NaLaPI (P4/mmm, #123) (cell parameters taken from NaLaAsI) was studied in PBE+D3, where its Voigt–Reuss–Hill shear modulus equals 25.99 GPa, its aggregate Young's modulus Y (VRH) equals 64.22 GPa, its elastic stiffness constant C11 equals 87.91 GPa, its elastic stiffness constant C12 equals 33.50 GPa and its elastic stiffness constant C13 equals 9.90 GPa.
LaNdBi2 (R-3m, #166) was studied in PET-OMat-S (machine-learned potential), where its Voigt–Reuss–Hill shear modulus equals 23.11 GPa, its aggregate Young's modulus Y (VRH) equals 59.71 GPa, its elastic stiffness constant C11 equals 77.50 GPa, its elastic stiffness constant C12 equals 26.63 GPa, its elastic stiffness constant C13 equals 39.38 GPa and its elastic stiffness constant C33 equals 65.05 GPa.
Within MACE-MPA-0 (machine-learned potential), Ba2TiSnO6 (P4/mmm) is found to have a Voigt–Reuss–Hill shear modulus of 89.69 GPa, an aggregate Young's modulus Y (VRH) of 223.1 GPa, an elastic stiffness constant C11 of 254.5 GPa, an elastic stiffness constant C12 of 87.31 GPa, an elastic stiffness constant C13 of 89.51 GPa and an elastic stiffness constant C33 of 264.4 GPa.
Within PBEsol, NiO (R-3m, #166) is found to have a Voigt–Reuss–Hill shear modulus of 77.14 GPa, an aggregate Young's modulus Y (VRH) of 207.6 GPa, an elastic stiffness constant C11 of 323.9 GPa, an elastic stiffness constant C12 of 166.9 GPa, an elastic stiffness constant C13 of 186.5 GPa and an elastic stiffness constant C33 of 289.5 GPa. Measurements on it find a shear modulus of 89.5 GPa (trigonal, single crystal, 300 K, Hill average from single-crystal constants, ultrasonic pulse) and a Young's modulus of 231.9 GPa (single crystal, 298 K, Voigt-Reuss-Hill average of measured pseudocubic elastic constants).
CuAu-type InGaAs2 was studied in PBEsol (remark: doubtful), where its Voigt–Reuss–Hill shear modulus equals 30.21 GPa, its aggregate Young's modulus Y (VRH) equals 77.88 GPa, its elastic stiffness constant C11 equals 102.5 GPa, its elastic stiffness constant C12 equals 34.21 GPa, its elastic stiffness constant C13 equals 46.90 GPa and its elastic stiffness constant C33 equals 92.86 GPa.
Within PET-OMat-S (machine-learned potential), HfWO5 (Pmm2, #25) is found to have a Voigt–Reuss–Hill shear modulus of 43.26 GPa, an aggregate Young's modulus Y (VRH) of 119.7 GPa, a ν (Hill average) of 0.384, a longitudinal wave speed c_L in a polycrystal of 5.622 km s⁻¹, an aggregate shear-wave velocity V_S of 2.444 km s⁻¹ and a Debye characteristic temperature from elastic data of 337.1 K.
Within MACE-MPA-0 (machine-learned potential), Li4BaN2 (I41/amd) is found to have a Voigt–Reuss–Hill shear modulus of 21.42 GPa, an aggregate Young's modulus Y (VRH) of 55.39 GPa, an elastic stiffness constant C11 of 90.98 GPa, an elastic stiffness constant C12 of 16.98 GPa, an elastic stiffness constant C13 of 20.48 GPa and an elastic stiffness constant C33 of 105.4 GPa.
Within PET-OMat-S+D3(BJ) (machine-learned potential), Bi3TeSe2 (P-3m1, #164) is found to have a Voigt–Reuss–Hill shear modulus of 14.73 GPa, an aggregate Young's modulus Y (VRH) of 39.20 GPa, an elastic stiffness constant C11 of 60.67 GPa, an elastic stiffness constant C12 of 26.66 GPa, an elastic stiffness constant C13 of 32.22 GPa and an elastic stiffness constant C33 of 45.19 GPa.
Within PET-OMat-S (machine-learned potential), γ-Si3N4 (Fd-3m, #227) is found to have a Voigt–Reuss–Hill shear modulus of 248.9 GPa, an aggregate Young's modulus Y (VRH) of 586.0 GPa, an elastic stiffness constant C11 of 525.0 GPa, an elastic stiffness constant C12 of 190.8 GPa, an elastic stiffness constant C44 of 325.3 GPa and a ν (Hill average) of 0.177. When it is measured, the shear modulus is 148 GPa (γ, spinel, nanoindentation), the Young's modulus is 583.8 GPa (cubic spinel (gamma), ceramic, Brillouin scattering) and the Poisson's ratio is 0.28 (γ, 298 K).
W2GeSiO8 (Pmmm, #47) was studied in PET-OMAD-S (machine-learned potential), where its Voigt–Reuss–Hill shear modulus equals 129.8 GPa, its aggregate Young's modulus Y (VRH) equals 332.4 GPa, its ν (Hill average) equals 0.281, its longitudinal wave speed c_L in a polycrystal equals 7.195 km s⁻¹, its aggregate shear-wave velocity V_S equals 3.974 km s⁻¹ and its Debye characteristic temperature from elastic data equals 611.1 K.
MnFePtNi (P4mm, #99) was studied in PET-OMat-S (machine-learned potential), where its Voigt–Reuss–Hill shear modulus equals 74.74 GPa, its aggregate Young's modulus Y (VRH) equals 196.8 GPa, its elastic stiffness constant C11 equals 285.2 GPa, its elastic stiffness constant C12 equals 93.36 GPa, its elastic stiffness constant C13 equals 150.8 GPa and its elastic stiffness constant C33 equals 248.0 GPa.
zinc-blende SiGe was studied in PBEsol, where its Voigt–Reuss–Hill shear modulus equals 57.50 GPa, its aggregate Young's modulus Y (VRH) equals 139.5 GPa, its elastic stiffness constant C11 equals 138.3 GPa, its elastic stiffness constant C12 equals 52.47 GPa and its elastic stiffness constant C44 equals 69.92 GPa.
Within LDA, wurtzite CdS (P6_3mc, #186) is found to have a Voigt–Reuss–Hill shear modulus of 17.96 GPa, an aggregate Young's modulus Y (VRH) of 49.29 GPa, an elastic stiffness constant C11 of 88.83 GPa, an elastic stiffness constant C12 of 54.43 GPa and an elastic stiffness constant C13 of 47.39 GPa. Experimentally, it has a shear modulus of 15 GPa (hexagonal, polycrystal, 293 K), a Young's modulus of 42 GPa (hexagonal, polycrystal, 293 K), a C11 of 90.7 GPa, a C12 of 52.12 GPa (hexagonal, single crystal) and a C13 of 46.3 GPa (wurtzite).
HgZnS2 (P63mc) was studied in PET-OMat-S (machine-learned potential), where its Voigt–Reuss–Hill shear modulus equals 22.81 GPa, its aggregate Young's modulus Y (VRH) equals 60.39 GPa, its elastic stiffness constant C11 equals 83.63 GPa, its elastic stiffness constant C12 equals 42.97 GPa, its elastic stiffness constant C13 equals 38.51 GPa and its elastic stiffness constant C33 equals 109.2 GPa.
Within r²SCAN, rutile GeO2 (at a pressure of 5 GPa) is found to have a Voigt–Reuss–Hill shear modulus of 153.2 GPa, an aggregate Young's modulus Y (VRH) of 388.3 GPa, an elastic stiffness constant C11 of 356.4 GPa, an elastic stiffness constant C12 of 223.2 GPa and an elastic stiffness constant C13 of 196.6 GPa. Experiment gives GeO2 (P42/mnm) at ambient pressure a C12 of 188.2 GPa (single crystal, ultrasonics) and a C13 of 187.4 GPa (single crystal, ultrasonics). Experiment gives GeO2 (rutile structure, P42/mnm) at ambient pressure a C11 of 337.2 GPa (298 K). Experiment gives GeO2 (tetragonal, P42/mnm) at ambient pressure a shear modulus of 150 GPa and a Young's modulus of 378 GPa.
BaSrF4 (P4/mmm, #123) was studied in LDA, where its Voigt–Reuss–Hill shear modulus equals 34.58 GPa, its aggregate Young's modulus Y (VRH) equals 91.63 GPa, its elastic stiffness constant C11 equals 132.5 GPa, its elastic stiffness constant C12 equals 61.22 GPa and its elastic stiffness constant C13 equals 65.16 GPa.
Ga2AlAs2Sb (P3m1, #156) was studied in PBEsol, where its Voigt–Reuss–Hill shear modulus equals 35.78 GPa, its aggregate Young's modulus Y (VRH) equals 90.17 GPa, its elastic stiffness constant C11 equals 115.7 GPa, its elastic stiffness constant C12 equals 40.49 GPa, its elastic stiffness constant C13 equals 31.48 GPa and its elastic stiffness constant C33 equals 125.7 GPa.
Within CHGNet 0.3.0 (machine-learned potential), MgZn2O3 (P3m1, #156) is found to have a Voigt–Reuss–Hill shear modulus of 30.41 GPa, an aggregate Young's modulus Y (VRH) of 83.72 GPa, an elastic stiffness constant C11 of 172.6 GPa, an elastic stiffness constant C12 of 88.10 GPa, an elastic stiffness constant C13 of 77.10 GPa and an elastic stiffness constant C33 of 186.7 GPa.
Within PBE, alpha-NaAlO2 (R-3m) is found to have a Voigt–Reuss–Hill shear modulus of 92.39 GPa, an aggregate Young's modulus Y (VRH) of 225.1 GPa, an elastic stiffness constant C11 of 312.0 GPa, an elastic stiffness constant C12 of 89.62 GPa and an elastic stiffness constant C13 of 38.60 GPa.
TiTaFe2 (Fm-3m) was studied in EAM (force field), where its Voigt–Reuss–Hill shear modulus equals 56.21 GPa, its aggregate Young's modulus Y (VRH) equals 151.6 GPa, its elastic stiffness constant C11 equals 201.6 GPa, its elastic stiffness constant C12 equals 149.0 GPa, its elastic stiffness constant C44 equals 92.93 GPa and its ν (Hill average) equals 0.348.
Within MACE-MPA-0 (machine-learned potential), Ge7Sn (Cm) is found to have a Voigt–Reuss–Hill shear modulus of 37.13 GPa, an aggregate Young's modulus Y (VRH) of 94.02 GPa, a ν (Hill average) of 0.266, a H_V (empirical estimate) of 5.607 GPa, a longitudinal wave speed c_L in a polycrystal of 4.716 km s⁻¹ and an aggregate shear-wave velocity V_S of 2.663 km s⁻¹.
A-type Y2O3 (P-3m1, #164) was studied in r2SCAN+D3(BJ), where its Voigt–Reuss–Hill shear modulus equals 54.81 GPa, its aggregate Young's modulus Y (VRH) equals 147.0 GPa, its total energy with respect to the Ia-3 structure equals 44.10 meV per atom, its ν (Hill average) equals 0.341 and its longitudinal wave speed c_L in a polycrystal equals 6.378 km s⁻¹. As measured, Y2O3 (Ia-3) has a Young's modulus of 174 GPa (ceramic), a Poisson's ratio of 0.3 and a longitudinal speed of sound of 6.876 km/s (polycrystal, 99.99% dense, ultrasonic pulse-echo). As measured, Y2O3 (cubic, Ia-3) has a shear modulus of 66.3 GPa.
SnSi2Ge3 (P3m1, #156) was studied in r²SCAN, where its Voigt–Reuss–Hill shear modulus equals 51.32 GPa, its aggregate Young's modulus Y (VRH) equals 124.2 GPa, its elastic stiffness constant C11 equals 144.8 GPa, its elastic stiffness constant C12 equals 36.37 GPa, its elastic stiffness constant C13 equals 29.81 GPa and its elastic stiffness constant C33 equals 161.5 GPa.
PbSi3Ge4 (Pmm2, #25) was studied in PET-OMAD-S (machine-learned potential), where its Voigt–Reuss–Hill shear modulus equals 32.49 GPa, its aggregate Young's modulus Y (VRH) equals 83.43 GPa, its ν (Hill average) equals 0.284, its longitudinal wave speed c_L in a polycrystal equals 4.562 km s⁻¹, its aggregate shear-wave velocity V_S equals 2.506 km s⁻¹ and its Debye characteristic temperature from elastic data equals 291.0 K.
Ga3As2Sb (Imm2, #44) (cell parameters taken from In3As2Sb) was studied in PBEsol (remark: doubtful), where its Voigt–Reuss–Hill shear modulus equals 26.66 GPa, its aggregate Young's modulus Y (VRH) equals 54.36 GPa, its ν (Hill average) equals 0.019, its longitudinal wave speed c_L in a polycrystal equals 3.518 km s⁻¹, its aggregate shear-wave velocity V_S equals 2.463 km s⁻¹ and its Debye characteristic temperature from elastic data equals 255.5 K.
Within MACE-MPA-0 (machine-learned potential), MgBi2SnO6 (R3) is found to have a Voigt–Reuss–Hill shear modulus of 39.22 GPa, an aggregate Young's modulus Y (VRH) of 102.2 GPa, an elastic stiffness constant C11 of 174.0 GPa, an elastic stiffness constant C12 of 93.29 GPa, an elastic stiffness constant C13 of 36.30 GPa and an elastic stiffness constant C33 of 125.7 GPa.
Within EAM (force field), AgAl3 (Pm-3m, #221) is found to have a Voigt–Reuss–Hill shear modulus of 27.50 GPa, an aggregate Young's modulus Y (VRH) of 75.33 GPa, an elastic stiffness constant C11 of 123.9 GPa, an elastic stiffness constant C12 of 82.30 GPa, an elastic stiffness constant C44 of 33.16 GPa and a ν (Hill average) of 0.369.
rock-salt SnS was studied in MACE-MPA-0 (machine-learned potential), where its Voigt–Reuss–Hill shear modulus equals 21.04 GPa, its aggregate Young's modulus Y (VRH) equals 56.29 GPa, its elastic stiffness constant C11 equals 117.5 GPa, its elastic stiffness constant C12 equals 28.10 GPa, its elastic stiffness constant C44 equals 12.01 GPa and its ν (Hill average) equals 0.338. In experiments on SnS (Pnma), the shear modulus is 23.1 GPa (at room temperature, from the speeds of sound, on a sintered polycrystal), the Young's modulus is 39.6 GPa (ultrasonic pulse echo) and the Poisson's ratio is 0.251 (polycrystal, 97% dense, ultrasonic longitudinal and transverse speeds).
Within PET-OMat-S (machine-learned potential), Ti2CoCu (P4/mmm, #123) is found to have a Voigt–Reuss–Hill shear modulus of 27.23 GPa, an aggregate Young's modulus Y (VRH) of 76.75 GPa, an elastic stiffness constant C11 of 158.8 GPa, an elastic stiffness constant C12 of 132.2 GPa, an elastic stiffness constant C13 of 131.2 GPa and an elastic stiffness constant C33 of 165.1 GPa.
TaWO5 (Amm2) was studied in PET-OMat-S (machine-learned potential), where its Voigt–Reuss–Hill shear modulus equals 74.28 GPa and its aggregate Young's modulus Y (VRH) equals 198.3 GPa.
Cd3S2Se (P-3m1) was studied in MACE-MPA-0 (machine-learned potential), where its Voigt–Reuss–Hill shear modulus equals 28.50 GPa, its aggregate Young's modulus Y (VRH) equals 74.67 GPa, its elastic stiffness constant C11 equals 101.8 GPa, its elastic stiffness constant C12 equals 46.28 GPa, its elastic stiffness constant C13 equals 47.63 GPa and its elastic stiffness constant C33 equals 103.1 GPa.
Within MACE-MPA-0 (machine-learned potential), SnGeSeTe (R3m) is found to have a Voigt–Reuss–Hill shear modulus of 13.57 GPa, an aggregate Young's modulus Y (VRH) of 35.12 GPa, an elastic stiffness constant C11 of 64.09 GPa, an elastic stiffness constant C12 of 20.17 GPa, an elastic stiffness constant C13 of 22.02 GPa and an elastic stiffness constant C33 of 26.05 GPa.